{"formula": "SrZnBiSb", "sg": "I4/mmm", "xc": "PBEsol", "remark": "without LO-TO splitting", "top optical phonon [cm-1]": 174}
{"formula": "Pb3In2O5Se", "sg": "P4/mmm", "xc": "r2SCAN", "remark": "without LO-TO splitting", "top optical phonon [cm-1]": 678}
{"formula": "Sc3BiTe5Se", "sg": "P21/m", "xc": "MACE-MPA-0 (machine-learned potential)", "remark": "without LO-TO splitting", "top optical phonon [cm-1]": 231}
{"formula": "Pt3Cu2", "sg": "R-3m", "xc": "PET-OMAD-S (machine-learned potential)", "remark": "without LO-TO splitting", "top optical phonon [cm-1]": 237}
{"formula": "SrIn2SnO6", "sg": "R-3", "xc": "SevenNet-l3i5 (machine-learned potential)", "remark": "without LO-TO splitting", "top optical phonon [cm-1]": 542}
{"formula": "zinc-blende SiC", "xc": "AM05", "remark": "without LO-TO splitting", "top optical phonon [cm-1]": 789, "measured": "highest zone-centre phonon 797.5 cm⁻¹ (3C (zinc blende), 292 K, FTIR reflectance)"}
{"formula": "UNi5Al2", "sg": "I4/mmm", "xc": "PBEsol", "remark": "without LO-TO splitting", "top optical phonon [cm-1]": 386}
{"formula": "Mn6NiBi2", "sg": "P-62m", "xc": "PET-OMat-S (machine-learned potential)", "remark": "not the ground state; without LO-TO splitting", "top optical phonon [cm-1]": 253}
{"formula": "SnGe", "sg": "P63mc", "xc": "MACE-MPA-0 (machine-learned potential)", "remark": "without LO-TO splitting", "top optical phonon [cm-1]": 190}
{"formula": "WTa4C5", "sg": "R3m", "xc": "PET-OMAD-S (machine-learned potential)", "remark": "doubtful: it relaxed to a cell whose proportions differ from the given one's by over 8%; without LO-TO splitting", "top optical phonon [cm-1]": 755}
{"formula": "Cd3In", "sg": "Pm-3m", "case": "under biaxial strain of +0.8% in the (001) plane", "xc": "WC", "remark": "without LO-TO splitting", "top optical phonon [cm-1]": 133}
{"formula": "Nb6FeRu", "sg": "Pm-3", "xc": "PBEsol", "remark": "without LO-TO splitting", "top optical phonon [cm-1]": 307}
{"formula": "YInCO", "sg": "R-3m", "xc": "PBEsol", "remark": "without LO-TO splitting", "top optical phonon [cm-1]": 575}
{"formula": "zinc-blende GaSb", "sg": "F-43m", "case": "-2.4% biaxial strain in the (001) plane", "xc": "PBEsol", "remark": "without LO-TO splitting", "top optical phonon [cm-1]": 230, "measured": "unstrained GaSb (zinc blende, F-43m): highest zone-centre phonon 225.6 cm⁻¹ (Raman scattering)"}
{"formula": "LuCuSn2", "sg": "P4/nmm", "xc": "PET-OMAD-S (machine-learned potential)", "remark": "without LO-TO splitting", "top optical phonon [cm-1]": 178}
{"formula": "C10H8Cl2F2N2Pt", "sg": "P-1", "case": "at 1.5 GPa", "xc": "rVV10", "remark": "without LO-TO splitting", "top optical phonon [cm-1]": 3171}
{"formula": "Ca2MgNi4In3", "sg": "P-4m2", "xc": "SevenNet-0 (machine-learned potential)", "remark": "doubtful: it relaxed to a cell whose proportions differ from the given one's by over 8%; without LO-TO splitting", "top optical phonon [cm-1]": 256}
{"formula": "C6H2B2Cl2O4", "sg": "P-1", "case": "P = 6 GPa", "xc": "rVV10", "remark": "without LO-TO splitting", "top optical phonon [cm-1]": 3238}
{"formula": "XeC2O4F2", "sg": "C2/m", "case": "(100)-plane biaxial strain: -4.5%, cell clamped out of plane", "xc": "rVV10", "remark": "without LO-TO splitting", "top optical phonon [cm-1]": 2281}
{"formula": "Ca6SnSiO2", "sg": "P4/mmm", "xc": "SG4", "remark": "without LO-TO splitting", "top optical phonon [cm-1]": 362}
{"formula": "Ag2FeSe2O6", "sg": "R-3m", "xc": "r2SCAN", "remark": "not the ground state; without LO-TO splitting", "top optical phonon [cm-1]": 755}
{"formula": "MgHg2ZnTe4", "sg": "I-4", "xc": "PBEsol", "remark": "without LO-TO splitting", "top optical phonon [cm-1]": 255}
{"formula": "CuCr2IO6", "sg": "R3", "xc": "CHGNet 0.3.0 (machine-learned potential)", "remark": "without LO-TO splitting", "top optical phonon [cm-1]": 556}
{"formula": "WV3O8", "sg": "Immm", "xc": "PET-OMat-S (machine-learned potential)", "remark": "without LO-TO splitting", "top optical phonon [cm-1]": 811}